First-principles data

With CHGNet 0.3.0 (machine-learned potential), we obtain for K2NiF4-type dibarium stannate (+1.5% shear strain between [001] and [100]) (remark: without LO-TO splitting) a highest Γ-point phonon frequency of 510 cm⁻¹.
Calculations on MgTa2O6 (C2/m) with SevenNet-l3i5 (machine-learned potential) (remark: without LO-TO splitting) yield a highest Γ-point phonon frequency of 829 cm⁻¹.
Calculations on Al2In3N5 (#160) with DFT-PBEsol (remark: without LO-TO splitting) yield a highest Γ-point phonon frequency of 765 cm⁻¹.
With r²SCAN+rVV10, we obtain for NiO2F2 (#2) (remark: without LO-TO splitting) a highest Γ-point phonon frequency of 1252 cm⁻¹.
Calculations on CrB-type yttrium monosilicide (#63) with DFT (r2SCAN) (remark: without LO-TO splitting) yield a highest Γ-point phonon frequency of 337 cm⁻¹.
With r²SCAN+D3(BJ), we obtain for PtTi3S4Se2Te2 (#1) (on the lattice of Sn3PtS4Se2Te2) (remark: doubtful: a control may not isolate what it is meant to, or may not be quite as described; without LO-TO splitting) a highest Γ-point phonon frequency of 386 cm⁻¹.
Calculations on Cs2HgPbSe4 (I-4) with hybrid DFT (HSE06) (remark: without LO-TO splitting) yield a highest Γ-point phonon frequency of 196 cm⁻¹.
With DFT (r2SCAN), we obtain for Sn2Ag2Ba (#139) (remark: without LO-TO splitting) a highest Γ-point phonon frequency of 151 cm⁻¹.
With PET-OMat-S (machine-learned potential), we obtain for Zn3MgSTe3 (#38) (remark: without LO-TO splitting) a highest Γ-point phonon frequency of 293 cm⁻¹.
Calculations on In2Sc2S (#166) with DFT (LDA) (remark: without LO-TO splitting) yield a highest Γ-point phonon frequency of 391 cm⁻¹.
With DFT (r2SCAN), we obtain for Ga2In2YN5 (#44) (remark: without LO-TO splitting) a highest Γ-point phonon frequency of 650 cm⁻¹.
With Stillinger-Weber (force field), we obtain for HgCd3S2Se2 (#160) (+3% biaxial strain in the (10-10) plane) (remark: without LO-TO splitting) a highest Γ-point phonon frequency of 349 cm⁻¹.
Calculations on Pt3Co (#12) (+2.4% biaxial strain in the (001) plane) with hybrid DFT (HSE06) (remark: without LO-TO splitting) yield a highest Γ-point phonon frequency of 206 cm⁻¹.
With r²SCAN+D3(BJ), we obtain for carbon dioxide (CO2) (#167) (at 3 GPa) (remark: without LO-TO splitting) a highest Γ-point phonon frequency of 2427 cm⁻¹. Measurements on CO2 (alpha-CO2 (cubic), Pa-3) find a highest zone-centre phonon of 2344 cm⁻¹ (film, 65 K, infrared transmission spectroscopy).
With DFT (r2SCAN), we obtain for Tl2MgCaBrCl5 (#1) (at 3 GPa) (remark: without LO-TO splitting) a highest Γ-point phonon frequency of 330 cm⁻¹.
With DFT-PBEsol, we obtain for Ir2CuTa (Fm-3m) (remark: without LO-TO splitting) a highest Γ-point phonon frequency of 197 cm⁻¹.